{"compound": "Cs3RbAu2As2", "space_group": "#6", "method": "PBEsol", "remark": "doubtful", "direction-averaged optical dielectric constant": 7.442, "static refractive index n(0) averaged over directions": 2.728}
{"compound": "BaIrZnIn", "space_group": "R3m", "method": "PET-OMAD-S (machine-learned potential)", "remark": "without LO-TO splitting", "top zone-centre optical mode [cm^-1]": 197}
{"compound": "TiNbSnC", "space_group": "#164", "method": "PET-OMat-S (machine-learned potential)", "compression modulus [GPa]": 142}
{"compound": "B2 CoGa", "system": "+6.75% shear strain between [001] and [110]", "method": "r2SCAN", "remark": "without LO-TO splitting", "top zone-centre optical mode [cm^-1]": 290}
{"compound": "PF3", "space_group": "Ama2", "system": "at 1.5 GPa", "method": "rVV10", "lowest optical-branch frequency at the BZ center (negative for an imaginary mode) [cm^-1]": 68.71}
{"compound": "LaSi2", "space_group": "#186", "method": "PBEsol", "V/N [Å3/atom]": 22.5}
{"compound": "alpha-SnS", "space_group": "#62", "system": "-1.5% uniaxial strain along [010]", "method": "HSE06", "calculated electronic band gap [eV]": 1.25, "experimental value": "unstrained SnS (herzenbergite, Pnma): band gap 1.1 eV (indirect)"}
{"compound": "Ga3AlSb2PN", "space_group": "#6", "method": "BLYP", "remark": "doubtful: it includes the strain energy of another functional's geometry", "mixing energy relative to Ga3AlSb3N and Ga3AlP3N in the Pmm2 structure [meV per atom]": 19.99}
{"compound": "4H-SiC", "space_group": "P63mc", "system": "+2.4% uniaxial strain along [11-20]", "method": "HSE06", "calculated direct band gap [eV]": 4.386, "experimental value": "unstrained SiC (3C, F-43m): smallest direct gap 6.0 eV (298 K)"}
{"compound": "Ba2AlTaO6", "space_group": "#225", "method": "PBEsol", "remark": "doubtful", "hole effective mass (harmonic mean over directions) [m_0]": 1.190}
{"compound": "Sc2RuZn2", "space_group": "#139", "method": "PBEsol", "density of states within about 0.2 eV of the Fermi energy [states/eV per atom]": 0.318}
{"compound": "AlB4N3P2", "space_group": "#160", "system": "-2% biaxial strain in the (0001) plane", "method": "LDA", "calculated electronic band gap [eV]": 0.00}
{"compound": "ZnAlBO4", "space_group": "#82", "method": "SevenNet-0 (machine-learned potential)", "E_f [eV/atom]": -2.40}
{"compound": "TaPO5", "space_group": "#129", "system": "on the lattice of TaSbO5", "method": "r2SCAN", "remark": "without LO-TO splitting", "top zone-centre optical mode [cm^-1]": 975}
{"compound": "Ti2Co2Cu", "space_group": "Immm", "system": "on the lattice of Ti2Co2Al", "method": "PBEsol", "density of states within about 0.2 eV of the Fermi energy [states/eV per atom]": 1.091}
{"compound": "NbNi2Al", "space_group": "#194", "method": "PBEsol", "remark": "doubtful", "phonon resistivity ρ_ph perpendicular to c at T = 300 K [micro-ohm cm]": 58.33, "phonon-limited resistivity along the c axis at 300 K [micro-ohm cm]": 72.16, "electron-phonon coupling strength λ": 0.385, "electron MFP at 300 K [nm]": 7.092, "experimental value": "NbNi2Al (Fm-3m): electron–phonon coupling constant 0.52 (by McMillan's formula, McMillan formula)"}
{"compound": "Li2MgZnSb2", "space_group": "#115", "method": "PET-OMat-S (machine-learned potential)", "V/N [Å3/atom]": 23.4}
{"compound": "SrBi2HfO6", "space_group": "#146", "system": "at 4 GPa", "method": "GW (G₀W₀@HSE06)", "calculated electronic band gap [eV]": 4.41}
{"compound": "ZnO", "space_group": "#160", "method": "r2SCAN", "lowest optical-branch frequency at the BZ center (negative for an imaginary mode) [cm^-1]": 67.16}
{"compound": "Cu4ZnAl", "space_group": "C2/m", "method": "r2SCAN", "remark": "doubtful: it relaxed to a cell whose proportions differ from the given one's by over 8%", "density of states within about 0.2 eV of the Fermi energy [states/eV per atom]": 0.251, "isotropic shear modulus μ (Hill approximation) [GPa]": 42.35, "Young's modulus E in the Hill approximation [GPa]": 115.8, "Poisson's ratio (Hill)": 0.367, "polycrystalline longitudinal sound velocity [km/s]": 5.061, "transverse acoustic velocity v_T in polycrystalline form [km/s]": 2.323}
{"compound": "Ir7Cu", "space_group": "#225", "method": "r2SCAN", "calculated electronic band gap [eV]": 0.00}
{"compound": "Nb2TiMo", "space_group": "Cmm2", "method": "PBEsol+DMFT", "maximum long-time d-shell magnetic moment in the paramagnetic phase [μB]": 0.225, "largest instantaneous d-electron local moment [μB]": 1.756, "mass enhancement factor": 1.154}
{"compound": "CdPbS2", "space_group": "R3m", "method": "HSE06", "V/N [Å3/atom]": 30.0}
{"compound": "TiSi4C5", "space_group": "I-4", "method": "v2-sregTM", "effective mass of electrons [m_0]": 0.89}
{"compound": "Hg2Zn2S3Se", "space_group": "P3m1", "method": "PBEsol", "compression modulus [GPa]": 63}
{"compound": "TiPtCu4", "space_group": "#216", "method": "r2SCAN", "electron-phonon coupling strength λ": 0.115, "electron MFP at 300 K [nm]": 15.50}
{"compound": "ZrNb3O6", "space_group": "#148", "method": "AM05", "calculated electronic band gap [eV]": 0.91}
{"compound": "NaSrLaBr6", "space_group": "#143", "method": "r2SCAN", "static dielectric constant": 10.0}
{"compound": "La3As2Bi", "space_group": "#164", "method": "PBEsol", "density of states within about 0.2 eV of the Fermi energy [states/eV per atom]": 0.232}
{"compound": "Ba4LiAg3P4", "space_group": "Imm2", "method": "r2SCAN", "V/N [Å3/atom]": 26.0}
{"compound": "Cs3KH4O4", "space_group": "#1", "method": "r2SCAN+D3(BJ)", "remark": "doubtful: it includes the strain energy of another functional's geometry", "E_f [eV/atom]": -1.44}
{"compound": "Ti3Au", "space_group": "#123", "system": "+1% biaxial strain in the (001) plane", "method": "EAM (force field)", "remark": "doubtful: it relaxed to a cell whose proportions differ from the given one's by over 8%", "E_strain [meV per atom]": 0.665, "direction-averaged in-plane stress σ_ip (positive for tension) [GPa]": 0.625}